Calculated properties

compound	symmetry	functional	result	experimental value
Br4 Hf3 S2 Te2	P2/m, monoclinic	r2SCAN+rVV10	calculated bandgap energy 0.23 eV	-
LiCa2OsO6	P21/c	a test of r2SCAN's magnetic order (no splitting calculated)	average altermagnetic spin splitting (HSE06) 0.000 eV	-
N2 Rb1 V1	I-42d, tetragonal	r2SCAN meta-GGA	ΔHf -0.95 eV/atom	-
Fr1 Sb1 Sr1	Pnma, orthorhombic	HSE06 hybrid DFT	calculated bandgap energy 1.88 eV	-
L10 MnRh	-	DFT (PBE)	V/N 13.3 Å³ per atom	volume = 13.75 Å³/atom (diffraction)
Ge1 Mg1 Na2 S4	Pc, monoclinic	r2SCAN+rVV10	ΔHf -1.15 eV/atom	-
KAl(SO4)2	P-3m1	HSE06 hybrid DFT	calculated bandgap energy 7.67 eV	-
In(OH)2F·H2O	P-1, triclinic	HSE06 hybrid DFT	calculated direct gap Eg^dir 5.45 eV	-
C1 Gd4 N4 Th1	I4/mmm, tetragonal	r2SCAN meta-GGA	ΔHf -1.48 eV/atom	-
O2 Pd1	Pnnm, orthorhombic	r2SCAN meta-GGA	shear elastic modulus 93 GPa; modulus of elasticity 243 GPa	-
ZrSnF6	Cmme	r2SCAN+rVV10	calculated direct gap Eg^dir 4.54 eV	-
Ag2 Hf1 Te3	C2/m, monoclinic	HSE06 hybrid DFT	calculated direct gap Eg^dir 1.15 eV	-
SrGaOsO5	C2/c	r2SCAN meta-GGA	maximum on-site magnetic moment 1.17 Bohr magnetons; Js 0.00 T; magnetic energy difference ΔE = E_other − EFM (lowest-energy other order) -223.1 meV per magnetic atom	-
As1 Be1 K1	P6_3/mmc, hexagonal	r2SCAN+rVV10	ρ 3.05 g cm⁻³; atomization energy per atom 3.16 eV/atom	-
Eu1 Ge1 Si1	P-3m1, trigonal	r2SCAN meta-GGA	ΔHf -0.57 eV/atom	-
Be2 Cr1 Li1 O4	P3m1, trigonal	r2SCAN+U	calculated bandgap energy 3.74 eV	-